Computed values

compound	symmetry	system	method	remark	calculated band gap [eV]	measured
brannerite-type zinc metavanadate	-	-	LDA	-	2.06	band gap = 2.09 eV (powder, diffuse reflectance)
C1 Pb1 Zr3	Cmcm	+1.6% biaxial strain parallel to (010), zero out-of-plane strain	PBEsol	-	0.00	-
Co4 Fe1 Pd1	Cm	-	HSE06	-	0.00	-
Cd1 Pb3 Se2 Te2	R3m	-	PBEsol	-	0.47	-
S2 Sb1	C2/m	-	mTASK	-	1.70	-
trimanganese dinitride (Mn₃N₂)	I4/mmm	+1% equibiaxial strain in (001)	r2SCAN	not the ground state	0.00	-
silver aluminium telluride (AgAlTe₂)	Amm2	-	HSEsol	-	0.00	AgAlTe2 (chalcopyrite, I-42d): band gap = 2.2 eV
lead(II) telluride (PbTe)	P6₃/mmc	initial structure: wurtzite	PBE0	-	2.19	PbTe (rock salt, Fm-3m): band gap = 0.31 eV (300 K)
Ni5LiP	P4/mmm	+4.5% uniaxial strain along [110], other dimensions held	HSE06	doubtful: the cell isn't fully relaxed	0.00	-
beta-TiIr	Pm3̄m	under 8 GPa	HSE06	-	0.00	TiIr (phase not stated) at ambient pressure: band gap = 0 eV (a metal, no gap)
Rb4ZnCdSiSn	Cm	-	r2SCANh	-	0.89	-
Ag2 Ge1 Hg1 O1 S1 Te2	P1	+1% biaxial strain parallel to (001), zero out-of-plane strain	HSE06	-	0.29	-